DFT results

crystal & symmetry & system & method & remark & result & experiment \\
\hline
ordered In0.5Ga0.5P0.5As0.5 & Pmn21 & - & PBE & - & cell volume per atom 25 Å3/atom & - \\
FeOF & Pmn21 & biaxial ε_∥ = -3.6%, (001) plane & PBEsol & - & maximum local spin moment 3.489 Bohr magnetons; mean in-plane stress (negative in compression) -5.998 GPa & unstrained FeOF (tetragonal, P42/mnm): ordered moment = 4.8 μB (for Fe, neutron diffraction) \\
LuCuSn & P63mc & - & LDA & - & density of states within about 0.2 eV of the Fermi energy 0.154 states/eV per atom & - \\
RuCu2Al6 & I4/mmm & 3 GPa & LDA & - & density of states within about 0.2 eV of the Fermi energy 0.411 states/eV per atom & - \\
Nb2Si3C3Sn2 & P3m1 & on the lattice of Ge2Si3C3Sn2 & rev-vdW-DF2 & - & mean nearest-neighbour (NN) spacing 2.124 Å; average distance from the Nb site to its first coordination shell 2.704 Å & - \\
ordered Ga0.75Al0.25P & P3m1 & +1% [0001] uniaxial strain & LDA & - & effective mass of electrons 0.28 m_0 & - \\
InGa2N3 & P3m1 & [11-20], [0001] shear strain component = +4.5% & HSE06@PBE & - & computed smallest direct gap 1.335 eV & - \\
ordered Mo0.5W0.5O3 & P4/mmm & biaxial ε_∥ = +1%, (001) plane & PET-OMat-S (machine-learned potential) & - & minimum optical phonon frequency ω_min at the Γ point (imaginary modes negative) -312.8 cm-1 & - \\
CdZn3S4 & P3m1 & +2.4% uniaxial strain along [1-100] & HSE06@PBE & - & computed smallest direct gap 2.619 eV & Cd0.25Zn0.75S (alloy, P63mc): band gap = 3.2 eV (film, optical absorption) \\
RuCo3NiSi10 & Imm2 & +2% biaxial strain in the (001) plane & r2SCAN & - & a 3.852 Å; lattice parameter b 5.554 Å; c-axis lattice parameter 18.59 Å; density 5.154 g cm⁻³; mean nearest-neighbour (NN) spacing 2.315 Å; shortest bond length from Co to its first coordination sphere 2.297 Å & - \\
NaAu2 & Fd-3m & - & PBE & - & cell volume per atom 21 Å3/atom & volume = 20.16 Å³/atom (diffraction) \\
ordered BaHfSe1.5Te1.5 & P-6m2 & - & PBEsol & - & heat of formation -1.4 eV atom⁻¹ & - \\
Zr5SiN8 & F-43m & - & PBE & - & θ_D from elastic constants 540.7 K & - \\
VMo2N3 & R32 & - & PBE & - & density 8.136 g cm⁻³; mean nearest-neighbour (NN) spacing 2.134 Å; a 4.913 Å; c-axis lattice parameter 8.343 Å; average Mo-site bond length (6 nearest neighbors) 2.153 Å & - \\
BP & P63/mmc & - & r2SCAN & doubtful: it includes the strain energy of another functional's geometry & relative energy vs. the sphalerite-type polymorph 1339 meV/atom & - \\
HfTiO4 & Pc & +2.4% uniaxial strain along [010] & PBE & - & cell volume per atom 11 Å3/atom & - \\